First-principles data

Ga4SbAs3 in P3m1 by DFT-PBEsol -> formation energy -0.23 eV/atom
SnGeSTe in No. 8, [010] axis strained uniaxially by -3% by DFT-PBE -> volume 26.9 Å³/atom
LaBaAlTiO6 in F-43m, on the lattice of LaPbAlTiO6 by DFT (r2SCAN) -> computed smallest direct gap 3.362 eV
Ti2VMoSi8 in C222 by DFT (r2SCAN) -> density of states within about 0.4 eV of the Fermi level 0.348 states/eV per atom
Ba2Ti2Fe2As4O in No. 139 by rSCAN (remark: doubtful) -> density of states within about 0.4 eV of the Fermi level 0.613 states/eV per atom
Sc2GaAlO6 in No. 146 by DFT-PBEsol (remark: doubtful) -> hole mass (harmonic mean over directions) 1.147 m_e
Cs4MgAs2Cl12 in No. 166 by DFT-PBEsol (remark: doubtful) -> mean electron effective mass 0.54 m_e
Sc3InN4 in No. 221 by r²SCAN0 -> computed smallest direct gap 2.784 eV
CsPbClI2 in No. 123 by DFT-PBE -> mean electron effective mass 0.19 m_e
In2Ga3N5 in C2 by DFT (LDA) -> mean electron effective mass 0.08 m_e
rock-salt InN in Fm-3m, started as Pmmn by PET-OMAD-S (machine-learned potential) -> formation energy 0.15 eV/atom; vs lab value: InN (wurtzite, P63mc): formation enthalpy = -21 kJ/mol (298 K)
spinel MgTi2O4, +2% (001) biaxial strain by DFT (r2SCAN) -> density 3.937 g/cm³, mean distance to the nearest neighbour 1.995 Å, shortest distance from Ti to its first shell of neighbours 2.056 Å, longest distance from Ti to its first shell of neighbours 2.073 Å, strain normal to the (001) plane -2.472 %; vs lab value: unstrained MgTi2O4 (spinel, Fd-3m): density = 4.05 g/cm³ (pycnometry)
MgZnO2 in No. 123, +1% (001) biaxial strain by DFT-PBE -> lowest optical phonon at the zone centre (negative if imaginary) 170.9 cm⁻¹, mean electronic relative permittivity 4.341
NbWSi4 in No. 22 by DFT-PBEsol -> density of states at the Fermi level 0.487 states/eV per atom
Nb4Sb2O in No. 187 by LDA (VWN) (remark: doubtful) -> density of states within about 0.2 eV of the Fermi level 0.305 states/eV per atom
Mo4GaTe8 in F-43m, +2% biaxial strain in the (001) plane by DFT-PBEsol -> computed band gap 0.00 eV
rutile-type chromium dioxide by DFT-PBEsol -> computed band gap 0.00 eV
cubic double perovskite ScPb2SbO6 by DFT-PBE -> computed smallest direct gap 2.680 eV
3C-SiC in F-43m, +1% biaxial strain in the (001) plane by PBE+D3(BJ) -> mean electronic relative permittivity 6.984, long-wavelength refractive index (mean over directions) 2.643, birefringence (extraordinary less ordinary index) -0.013; vs lab value: unstrained SiC (3C, F-43m): electronic permittivity = 6.38 (infrared transmission); unstrained SiC (6-layer polytype, P63mc): size of the birefringence = 0.043 (at 589 nm, Thibault's sodium-light value); unstrained SiC (beta, F-43m): refractive index = 2.66 (at 568 nm)
Ti2GaS4 in No. 227, at a pressure of 9 GPa by DFT-PBEsol (remark: doubtful) -> lattice constant a 9.765 Å, mean distance to the nearest neighbour 2.255 Å, mean distance from the Ga site to its 4 nearest neighbours 2.200 Å
bcc silver by DFT-PBEsol -> volume 16.8 Å³/atom; vs lab value: Ag (Fm-3m): volume = 17.06 Å³/atom (diffraction)
TaVO5 in P21/m, at 3 GPa by DFT-PBEsol -> hole mass (harmonic mean over directions) 2.496 m_e
face-centered cubic tantalum by EAM (force field) -> energy relative to the bcc structure 228.4 meV/atom
ScAl4GaN6 in No. 156 by GW (G0W0@PBE) -> computed band gap 4.29 eV